{"formula": "Al₃PAs₂", "sg": "P3m1", "xc": "PBEsol", "calculated minimum vertical band gap [eV]": 1.887}
{"formula": "KMgSb", "sg": "P4/nmm", "case": "keeping the KMgBi lattice", "xc": "HSE06", "calculated minimum vertical band gap [eV]": 1.892}
{"formula": "Ga2PAs", "sg": "P-4m2", "case": "+1% biaxial strain in the (100) plane", "xc": "HSE06@PBE", "calculated minimum vertical band gap [eV]": 1.752, "experimental value": "GaP0.5As0.5 (alloy, F-43m): smallest direct gap 2.04 eV (polycrystal, 1e+17 carriers per cm³, 300 K, electroreflectance)"}
{"formula": "Li3N", "sg": "P6/mmm", "case": "-1% uniaxial strain along [0001]", "xc": "GW (G0W0 from PBEsol)", "calculated minimum vertical band gap [eV]": 2.147}
{"formula": "MoSeTe", "sg": "P-6m2", "case": "+5.4% shear strain between [11-20] and [1-100]", "xc": "HSE06@PBE", "calculated minimum vertical band gap [eV]": 1.075}
{"formula": "Na₂PtH₄", "sg": "I4/mmm", "case": "(100)-plane biaxial strain: +3%", "xc": "PBE", "calculated minimum vertical band gap [eV]": 2.094}
{"formula": "Sc2InAlN4", "sg": "P3m1", "xc": "GW (G0W0 from PBE)", "calculated minimum vertical band gap [eV]": 2.579}
{"formula": "K₂Na₂OCl₂", "sg": "I4/mmm", "case": "keeping the K₂Na₂OBr₂ lattice", "xc": "r2SCAN", "calculated minimum vertical band gap [eV]": 1.543}
{"formula": "CaIn₂Se₄", "sg": "I4̄", "xc": "HSE06@PBE", "calculated minimum vertical band gap [eV]": 2.580}
{"formula": "Pb₃S₂Se", "sg": "I4/mmm", "case": "(001)-plane biaxial strain: +0.5%", "xc": "HSE06@PBE", "calculated minimum vertical band gap [eV]": 0.571}
{"formula": "AlTaO₄", "sg": "Cmc2₁", "xc": "HSE06@PBE", "calculated minimum vertical band gap [eV]": 5.103}
{"formula": "ordered Sn₀.₂₅Ge₀.₆₂₅Si₀.₁₂₅", "sg": "I4̄2m", "case": "(001)-plane biaxial strain: +2%", "xc": "B3PW91", "calculated minimum vertical band gap [eV]": 0.437}
{"formula": "Na3V6N11", "sg": "P4bm", "case": "+3.6% biaxial strain in the (100) plane, other dimensions held", "xc": "r2SCAN+D3(BJ)", "calculated minimum vertical band gap [eV]": 1.283}
{"formula": "BaPbTi₂O₆", "sg": "Pmm2", "case": "(100)-plane biaxial strain: -3%", "xc": "r2SCAN", "remark": "doubtful: it relaxed to a cell whose proportions differ from the given one's by over 8%", "calculated minimum vertical band gap [eV]": 2.344}
{"formula": "ferroelectric orthorhombic HfO₂", "xc": "revTPSS", "calculated minimum vertical band gap [eV]": 4.744, "experimental value": "HfO2 (phase not stated): smallest direct gap 5.9 eV"}
{"formula": "ordered Al₀.₂₅Ga₀.₇₅N", "sg": "Pm", "xc": "HSE06@PBE", "calculated minimum vertical band gap [eV]": 3.461, "experimental value": "Al0.25Ga0.75N (alloy, P63mc): band gap 3.95 eV (film, 106 nm, 300 K, spectroscopic ellipsometry)"}
{"formula": "Na₂Si₂Se₅", "sg": "Cmcm", "case": "(100)-plane biaxial strain: -1.5%", "xc": "LDA", "calculated minimum vertical band gap [eV]": 2.262}
{"formula": "AlGa₂N₃", "sg": "Imm2", "case": "(001)-plane biaxial strain: +0.5%", "xc": "rev-vdW-DF2", "calculated minimum vertical band gap [eV]": 2.368, "experimental value": "AlGa2N3 (alloy, P63mc): band gap 4.09 eV (film, photoluminescence peak)"}
{"formula": "cubic PbTiO3", "sg": "Pm-3m", "xc": "GW (G0W0 from PBEsol)", "calculated minimum vertical band gap [eV]": 3.105}
{"formula": "rock-salt SiC", "sg": "Fm3̄m", "xc": "GFN1-xTB (tight binding)", "calculated minimum vertical band gap [eV]": 6.025, "experimental value": "SiC (3C, F-43m): smallest direct gap 6.0 eV (298 K)"}
{"formula": "β-Zn2V2O7", "sg": "C2/m", "case": "-3.6% uniaxial strain along [100]", "xc": "PBEsol", "calculated minimum vertical band gap [eV]": 1.935}
{"formula": "In3GaSe3S", "sg": "P3m1", "case": "+0.5% biaxial strain in the (0001) plane", "xc": "GLLB-SC", "calculated minimum vertical band gap [eV]": 0.956}
{"formula": "GeC", "sg": "R3m", "xc": "PBEsol", "calculated minimum vertical band gap [eV]": 3.219}
{"formula": "YSi₂TaO₈", "sg": "I4̄m2", "xc": "r2SCAN+D3(BJ)-ATM", "calculated minimum vertical band gap [eV]": 4.070}